Compound & Symmetry & Case & Functional & Bulk modulus [GPa] & lab value \\
\hline
Na & Im-3m & - & PET-OMat, Reuss's bound at 300 K, on a structure that the potential relaxed and DFT didn't & 6 & bulk modulus 6.2 GPa (298 K, isothermal) \\
rock-salt YbSe & Fm-3m & - & SCAN & 59 & bulk modulus 61 GPa \\
rhombohedral BiFeO$_3$ & #161 & - & AM05, Reuss's bound, as under hydrostatic pressure & 100 & bulk modulus 100 GPa (powder, synchrotron XRD in a diamond anvil cell at room temperature) \\
PbFCl-type BaClF & - & - & PBEsol, Reuss's bound at 300 K, on the crystal relaxed again in that & 43 & bulk modulus 62 GPa \\
orthorhombic CaSnO$_3$ & - & - & SCAN & 167 & bulk modulus 166 GPa (powder, ultrasonic interferometry) \\
NbSe3 & P21/m & - & LAK, Reuss's bound, as under hydrostatic pressure & 28 & - \\
LiLuF4 & I41/a & - & BEEF-vdW & 79 & bulk modulus 85 GPa (scheelite, 298 K, Birch-Murnaghan fit, synchrotron powder XRD) \\
rock-salt CaTe & - & - & HSEsol & 41 & bulk modulus 42 GPa (NaCl type, mean cation polyhedral modulus, equals crystal's by symmetry) \\
K$_2$SO$_4$ & #62 & - & PBE & 26 & - \\
alpha-WB & I41/amd & on the r2SCAN structure & RPA & 359 & bulk modulus 381 GPa (powder, radial X-ray diffraction in a diamond anvil cell to 36 GPa) \\
Pd & Fm-3m & - & revTPSS & 203 & bulk modulus 180.8 GPa (300 K) \\
hcp Hf & #194 & - & revPBE+D3 & 112 & bulk modulus 108.5 GPa (Voigt-Reuss-Hill average from elastic constants) \\